{"formula": "infinite-layer SrCuO2", "sg": "P4/mmm, no. 123", "case": "-1.6% biaxial strain in the (001) plane", "xc": "PBEsol", "remark": "without LO-TO splitting", "highest phonon wavenumber at q = 0 (without LO–TO splitting) [1/cm]": 581, "measured": "unstrained SrCuO2 (Cmcm): highest zone-centre phonon 580 cm⁻¹ (single crystal, polarized far-infrared reflectivity fit)"}
{"formula": "ordered ScTaSn0.75Ge0.25", "sg": "I4mm, no. 107", "xc": "PET-OMat-S (machine-learned potential)", "remark": "without LO-TO splitting", "highest phonon wavenumber at q = 0 (without LO–TO splitting) [1/cm]": 249}
{"formula": "scandium yttrium oxide (ScYO4)", "sg": "Cm, no. 8", "xc": "r²SCAN", "remark": "without LO-TO splitting", "highest phonon wavenumber at q = 0 (without LO–TO splitting) [1/cm]": 921}
{"formula": "Br3 I2 Na1 Tl4", "sg": "C2/m, no. 12", "xc": "PET-MAD-S 1.6 (machine-learned potential)", "remark": "without LO-TO splitting", "highest phonon wavenumber at q = 0 (without LO–TO splitting) [1/cm]": 173}
{"formula": "ordered Mg0.6Hg0.4O", "sg": "I4/mmm, no. 139", "xc": "PBEsol", "remark": "without LO-TO splitting", "highest phonon wavenumber at q = 0 (without LO–TO splitting) [1/cm]": 575}
{"formula": "Ga4PAs2Sb", "sg": "P-4m2", "xc": "PBEsol", "remark": "without LO-TO splitting", "highest phonon wavenumber at q = 0 (without LO–TO splitting) [1/cm]": 335}
{"formula": "ordered MoOI3.5Br0.5", "sg": "P1, no. 1", "xc": "rVV10", "remark": "without LO-TO splitting", "highest phonon wavenumber at q = 0 (without LO–TO splitting) [1/cm]": 729}
{"formula": "lithium scandium telluride (LiScTe2)", "sg": "R-3m, no. 166", "xc": "PBEsol", "remark": "without LO-TO splitting", "highest phonon wavenumber at q = 0 (without LO–TO splitting) [1/cm]": 265}
{"formula": "ZrV4Mo3 intermetallic", "sg": "P4/mmm, no. 123", "xc": "PET-OMat-S (machine-learned potential)", "remark": "without LO-TO splitting", "highest phonon wavenumber at q = 0 (without LO–TO splitting) [1/cm]": 265}
{"formula": "Ca3S2BrCl", "sg": "Cm", "xc": "HSE06", "remark": "without LO-TO splitting", "highest phonon wavenumber at q = 0 (without LO–TO splitting) [1/cm]": 282}
{"formula": "Be3 Hg1 S3 Se1", "sg": "R3m, no. 160", "case": "-1% uniaxial strain along [11-20]", "xc": "PBEsol", "remark": "without LO-TO splitting", "highest phonon wavenumber at q = 0 (without LO–TO splitting) [1/cm]": 639}
{"formula": "zinc indium aluminum sulfide (ZnInAlS4)", "sg": "I-4, no. 82", "case": "-3% biaxial strain in the (100) plane", "xc": "r²SCAN", "remark": "without LO-TO splitting", "highest phonon wavenumber at q = 0 (without LO–TO splitting) [1/cm]": 463}